First-principles data

compound; space group; case; measured; method; calculated E_g [eV]
InHg3Br3Cl3; #148; -; -; hybrid DFT (HSE06); 2.67
lead thorium oxide (PbThO3); #11; -; -; hybrid DFT (HSE06); 3.67
cesium scandium chloride (Cs3ScCl6); #14; start: r²SCAN; -; GW (G₀W₀@r2SCAN); 7.72
lead mercury bromide (Pb3HgBr6); #12; -; -; hybrid DFT (HSE06); 2.30
barium ferrate; #62; -; -; r2SCAN+U; 1.92
Li6Zn5O8; Pmm2; -; -; DFT (r2SCAN); 1.92
ScCuBaTe2S; #63; -; -; hybrid DFT (HSE06); 1.08
barium hafnium oxide (Ba2HfO4); #139; -; -; hybrid DFT (HSE06); 4.86
cesium manganese fluoride (CsMn2F5); #97; -; -; DFT (r2SCAN); 2.47
copper titanium oxide (Cu2Ti3O7); #12; -; -; hybrid DFT (HSE06); 2.22
copper gallium telluride (CuGa5Te8); #111; -; -; hybrid DFT (HSE06); 1.00
Eu2SF2; #164; -; -; r2SCAN+rVV10; 0.40
cubic magnesium hexafluorozirconate; -; -; -; an optimally tuned hybrid with spin-orbit coupling; 12.94
thallium tantalum sulfide (Tl3TaS4); #217; -; band gap = 2.6 eV; DFT-PBE; 2.55
titanium chromium carbide (Ti3CrC4); #221; -; -; DFT (r2SCAN); 0.00
LiPb3 intermetallic; #221; -; -; DFT (r2SCAN); 0.00
CsZn4P3; P4/mmm; start: r²SCAN; -; GW (G₀W₀@r2SCAN); 0.97
nickel niobium oxide (NiNbO4); #13; -; -; r2SCAN+U; 0.19
K2NaCoF6; Fm-3m; no spin; -; r2SCAN+U; 3.74
scandium nickel silicide (Sc3NiSi3); #12; -; -; DFT (r2SCAN); 0.00
magnesium chromium nitride (MgCrN2); #166; -; -; DFT (r2SCAN); 0.00
NaTl2O2F3; R-3m; -; -; hybrid DFT (HSE06); 1.75
thallium mercury sulfide (Tl2HgS2); #64; -; -; hybrid DFT (HSE06); 1.76
lithium niobate; #67; -; LiNbO3 (R3c): band gap = 4.0 eV (approximate value); hybrid DFT (HSE06); 4.88
α-lithium nitride; -; -; band gap = 2.2 eV (300 K); DFT (r2SCAN); 1.48
magnesium indium gallium telluride (MgInGaTe4); #82; start: r²SCAN; -; GW (G₀W₀@r2SCAN); 2.64
cesium iron fluoride (CsFeF4); #123; -; -; hybrid DFT (HSE06); 4.94
P2TeO7; #1; -; -; hybrid DFT (HSE06); 4.98
lithium metagermanate; #12; -; Li2GeO3 (Cmc21): optical gap = 6.0 eV; hybrid DFT (HSE06); 6.42
AgPbSF; P63mc; -; -; hybrid DFT (HSE06); 1.66
copper hydroxyfluoride; #14; -; -; hybrid DFT (HSE06); 4.24
potassium lanthanum fluoride; #141; -; -; r2SCANh; 8.81